First-principles data

formula	space group	measured	theory	average volume per atom [Å³/atom]
MnP	#225	MnP (Pnma): volume = 12.34 Å³/atom (diffraction)	DFT (r2SCAN)	15.6